Computed values

- Sc(CN2)F in Pmmm, No. 47: r2SCAN, on the structure from HSE06 electronic permittivity in r2SCAN 3.60
- LiBeP in P6_3mc, No. 186: PBEsol volume 12 Å³ per atom [observed: LiBeP (P4/nmm): volume 13.15 Å³/atom (diffraction)]
- K4Cu2Te5 in Imm2, No. 44: r²SCAN net moment 0.0 μB per atom
- CaYTl2 in Fm-3m: PBE density 7.85 g/cm³, energy above competing phases 21 meV/atom, cohesive energy 2.92 eV/atom, states at Fermi level 0.65 per eV per atom
- NaLiTe in P6_3mc, No. 186: HSE06 calculated least direct gap 2.94 eV
- NaPdTl2 in Fm-3m, No. 225: r²SCAN energy of formation -0.2 eV per atom
- Cd5In2Te8 in I-4m2, No. 119: r2SCAN+rVV10 mean electron mass 0.15 electron masses
- half-Heusler ScPtSb in F-43m, No. 216: HSE06+D3 volume 20 Å³ per atom